r²SCAN+SOC gives Zr3TaN in No. 221 (on the lattice of Ti3TaN) a D(E) averaged from about 0.2 eV below to about 0.2 eV above EF of 0.471 states/eV per atom.

DFT-LDA predicts that TaV2Ru3Co3Pt3 in No. 2 (remark: doubtful: it includes the strain energy of another functional's geometry) has a formation energy referenced to the Pmmm phases of VRuCoPt and TaRuCoPt of 12.94 meV per atom.

SevenNet-0 (machine-learned potential) predicts that Ba2CoAuN in No. 123 has a softest optical mode frequency at q = 0 (negative if unstable) of 42.35 1/cm.

MACE-MPA-0 (machine-learned potential) predicts that ScTaP in No. 129 has a formation energy of -0.90 eV per atom.

BEEF-vdW predicts that Sc4SSeTe4 in No. 6 has a formation energy of -1.36 eV per atom.

HSE06+D3(BJ) predicts that CuH4WNS4 in No. 82 has a volume of 15.0 Å³ per atom.

DFT (PBEsol) gives CoAsS in No. 31 a computed bandgap energy of 0.00 eV. In the lab, CoAsS (cobaltite, Pca21) shows a band gap of 0.75 eV (298 K).

PET-OMAD-S (machine-learned potential) predicts that Cd5ZnSSe5 in No. 146 (-0.5% biaxial strain in the (0001) plane) (remark: without LO-TO splitting) has an ω_max(Γ) of 274 1/cm.

HSE06 hybrid DFT gives Zr4ZnC2Sb in P-6m2 (on the lattice of Zr4SnC2Sb) a D(E) averaged from about 0.2 eV below to about 0.2 eV above EF of 0.429 states/eV per atom.

PBEsol+SOC predicts that CoNiCu10 in No. 12 (remark: doubtful: it includes the strain energy of another functional's geometry) has a formation energy referenced to the C2/m phases of NiCu5 and CoCu5 of -0.301 meV per atom.

PET-OMAD-S (machine-learned potential) gives LaPt2Au in No. 123 (remark: without LO-TO splitting) an ω_max(Γ) of 136 1/cm.

PET-OMat-S (machine-learned potential) gives TiSi3C4 in P-4m2 (at 4 GPa) a volume of 11.0 Å³ per atom.

HSEsol gives LaAgMg5 in No. 123 a computed bandgap energy of 0.00 eV.

r2SCAN meta-GGA predicts that Na3AuO in No. 221 has a mean κ_lat (T = 300 K) of 2.065 W m⁻¹ K⁻¹ and a Tr(κL)/3 at room temperature with zero isotopic mass variance of 2.067 W m⁻¹ K⁻¹.

r2SCAN meta-GGA predicts that AgCuAl in P-3m1 (on the lattice of PtCuAl) has a product of resistivity and electron mean free path along the c direction of 11.89 10⁻¹⁶ Ω m².

r2SCAN meta-GGA gives NaSc2NbO6 in R3 a calculated density of 4.149 g/cm^3, an average distance from each atom to its closest neighbor of 2.021 Å, a lattice parameter a of 5.380 Å, a c lattice constant of 14.46 Å and a mean Sc–neighbor distance (6 nearest neighbors) of 2.127 Å.

vdW-DF2 gives scheelite-type ScVO4 in I41/a (+1.5% biaxial strain in the (001) plane) a volume of 11.4 Å³ per atom. As measured, unstrained ScVO4 (I41/amd) has a volume of 11.72 Å³/atom (diffraction).

HSE06 hybrid DFT predicts that InGa4AlNP5 in No. 8 (remark: doubtful: it includes the strain energy of another functional's geometry) has a formation energy of -0.44 eV per atom.

vdW-DF-cx predicts that Au3Al in P4/mmm has a formation energy of -0.20 eV per atom.

DFT (PBEsol) gives Cd2ScGe in No. 123 a calculated density of 7.358 g/cm^3, an average distance from each atom to its closest neighbor of 2.896 Å, a lattice parameter a of 4.096 Å, a c lattice constant of 4.607 Å and a Cd-site bond length averaged over the 12 nearest neighbours of 3.020 Å.

r2SCAN meta-GGA predicts that Ni2AlGa in P4/mmm (on the lattice of Pd2AlGa) has a softest optical mode frequency at q = 0 (negative if unstable) of 73.45 1/cm.

PET-OMAD-S (machine-learned potential) predicts that Ag3PO4 in No. 164 (-0.5% uniaxial strain along [11-20]) has a strain energy of 0.068 meV per atom and a uniaxial stress (+ tensile, − compressive) of -0.336 GPa.

r2SCAN meta-GGA gives ZrGaSe in No. 129 a lattice parameter a of 3.684 Å, a c lattice constant of 8.574 Å, a calculated density of 6.848 g/cm^3 and an average distance from each atom to its closest neighbor of 2.710 Å.

HSEsol gives InAlPSb in No. 17 (on the lattice of InAlAsSb) a computed lowest direct bandgap of 0.823 eV.

DFT-LDA gives scheelite-type CaMoO4 (-1% biaxial strain in the (001) plane) a strain energy of 1.611 meV per atom and an average in-plane normal stress (+ tensile, − compressive) of -2.155 GPa.

HSE06 hybrid DFT gives Pt2NiIn in No. 123 a formation energy of -0.51 eV per atom.

HSE06 hybrid DFT predicts that Ba4AsI5 in No. 12 (on the lattice of Pb4AsI5) has an average distance from each atom to its closest neighbor of 3.245 Å and a Ba-site bond length averaged over the 6 nearest neighbours of 3.312 Å.

PBEsol on HSE06 bands + spin-orbit coupling gives AlB3N4 in No. 6 (-0.5% uniaxial strain along [001]) a directionally averaged electron mobility at room temperature of 96.39 cm² V⁻¹ s⁻¹, a longitudinal electron mobility (parallel to stress, 300 K) of 67.80 cm² V⁻¹ s⁻¹, a mean electron mobility transverse to the applied stress at room temperature of 110.7 cm² V⁻¹ s⁻¹, an orientation-averaged mobility of holes at room temperature of 33.93 cm² V⁻¹ s⁻¹, a longitudinal hole mobility μh (along the stress, T = 300 K) of 36.65 cm² V⁻¹ s⁻¹ and a 300 K mobility of holes averaged over directions perpendicular to the stress of 32.57 cm² V⁻¹ s⁻¹.

WC gives KLaSe2 in No. 194 a conduction-band effective mass of 0.70 m_e.

optB86b-vdW gives FeCoNiZnN in No. 47 a D(E) averaged from about 0.4 eV below to about 0.4 eV above EF of 0.986 states/eV per atom, a degree of spin polarisation around EF of -40.29 % and a maximum site-projected spin moment of 1.996 μ_B.

r2SCAN meta-GGA predicts that Mg2ScCu3 in No. 123 (on the lattice of Mg2ScPd3) has a softest optical mode frequency at q = 0 (negative if unstable) of 86.88 1/cm.

SCAN predicts that In4As2NP in No. 8 (remark: doubtful: it includes the strain energy of another functional's geometry) has a formation energy referenced to the Cm phases of In4N3P and In4As3P of 90.21 meV per atom.